{"compound": "monoclinic ScYSi2O7", "space_group": "C2", "system": "+1.8% shear strain between [010] and [100]", "method": "GW (G₀W₀@PBE)", "theoretical E_g [eV]": 7.62}
{"compound": "trigonal W2SeTe3", "space_group": "P3m1", "method": "rev-vdW-DF2", "remark": "doubtful", "cell length c [Å]": 13.86}
{"compound": "LiBiO3", "space_group": "R-3c", "method": "PBE+rVV10L", "formation energy [eV atom⁻¹]": -1.26}
{"compound": "hexagonal Co6Mn3Nb2Ta", "space_group": "P6_3mc", "method": "DFT-PBE", "a-axis length [Å]": 4.696, "cell length c [Å]": 15.69}
{"compound": "tetragonal Ni2V9P4", "space_group": "P4/mbm", "method": "DFT-PBE", "formation energy [eV atom⁻¹]": -0.61}
{"compound": "R8 Ge", "system": "+1.6% biaxial strain in the (0001) plane", "method": "GFN1-xTB (tight binding)", "remark": "doubtful: the average over energy may be far from the value at the Fermi level itself, and can even change the other way", "near-Fermi-level density of states (DOS, window half-width ≈ 0.2 eV) [states/eV per atom]": 0.087}
{"compound": "monoclinic Pb3Ge5", "space_group": "Pm", "method": "DFT-PBEsol", "formation energy [eV atom⁻¹]": 0.20}
{"compound": "tetragonal CdPdSb3", "space_group": "I4mm", "method": "DFT-PBE", "theoretical E_g [eV]": 0.00}
{"compound": "Ga4TeSe2S", "space_group": "P3m1", "method": "PBE+D3(BJ)", "frequency of the lowest Γ-point optical mode (negative values denote imaginary frequencies) [cm⁻¹]": 17.39}
{"compound": "tetragonal MnW2B2", "space_group": "P4/mbm", "method": "DFT-PBEsol", "volume per atom [A^3/atom]": 10.4, "measured": "volume 10.58 Å³/atom (diffraction)"}
{"compound": "triclinic InScSiGeO7", "space_group": "P1", "system": "+2.4% biaxial strain in the (001) plane", "method": "DFT-PBEsol", "longest In bond length in the first coordination shell [Å]": 2.356, "ε_⊥ (normal to the (001) plane) [%]": -2.358}
{"compound": "monoclinic Sn3GeO4", "space_group": "Cm", "system": "+1% uniaxial strain along [001]", "method": "rev-vdW-DF2", "theoretical E_g [eV]": 0.58}
{"compound": "monoclinic Ni2PdRuSi2Ge2", "space_group": "Pm", "method": "DFT-r2SCAN", "near-Fermi-level density of states (DOS, window half-width ≈ 0.2 eV) [states/eV per atom]": 0.259}
{"compound": "orthorhombic Au2Ag", "space_group": "Cmcm", "system": "-1% biaxial strain in the (001) plane", "method": "PET-MAD-S 1.6 (machine-learned potential)", "energy relative to the unstrained structure [meV per atom]": 1.081, "avg. in-plane stress (+ = tension) [GPa]": -0.994}
{"compound": "In2O3", "space_group": "Pbcn", "method": "DFT-r2SCAN", "volume per atom [A^3/atom]": 12.4, "measured": "In2O3 (R-3c): volume 12.61 Å³/atom (diffraction)"}
{"compound": "HfVO4", "space_group": "P21", "system": "+2% biaxial strain in the (010) plane", "method": "PET-OMat-S (machine-learned potential)", "volume per atom [A^3/atom]": 11.7}
{"compound": "orthorhombic Al3N2P", "space_group": "Imm2", "method": "SevenNet-0 (machine-learned potential)", "formation energy [eV atom⁻¹]": -0.94}
{"compound": "cubic ZnLa", "space_group": "Pm-3m", "method": "DFT-PBE", "near-Fermi-level density of states (DOS, window half-width ≈ 0.2 eV) [states/eV per atom]": 1.062, "Fermi-surface average of v_F [10⁵ m/s]": 3.964}
{"compound": "hexagonal WN", "space_group": "P6_3mc", "method": "optB88-vdW", "volume per atom [A^3/atom]": 11.9, "measured": "WN (P-6m2): volume 10.23 Å³/atom (diffraction)"}
{"compound": "tetragonal ZrHf4N5", "space_group": "I4/mmm", "method": "PET-MAD-S 1.6 (machine-learned potential)", "modulus of rigidity (Hill average) [GPa]": 131.8, "Young's modulus (Voigt–Reuss–Hill average) [GPa]": 330.9, "elastic stiffness coefficient c11 [GPa]": 389.2, "elastic stiffness coefficient c12 [GPa]": 205.1, "elastic stiffness coefficient c13 [GPa]": 82.69, "elastic stiffness coefficient c33 [GPa]": 510.0}
{"compound": "rhombohedral AlInAsCl", "space_group": "R3m", "method": "rev-vdW-DF2", "formation energy [eV atom⁻¹]": -0.45}
{"compound": "Ge2SiP3", "system": "2D form, +1.5% biaxial strain in its plane", "method": "HSE06@PBE", "theoretical E_g [eV]": 2.26}
{"compound": "WMoCo6", "space_group": "P-6m2", "system": "-0.5% biaxial strain in the (0001) plane", "method": "EAM (force field)", "energy relative to the unstrained structure [meV per atom]": 0.696, "avg. in-plane stress (+ = tension) [GPa]": -1.874}
{"compound": "cubic perovskite ZrSrO3", "system": "at 5 GPa", "method": "DFT-PBE", "remark": "doubtful", "hole conductivity effective mass (directional harmonic mean) [m_e]": 1.264}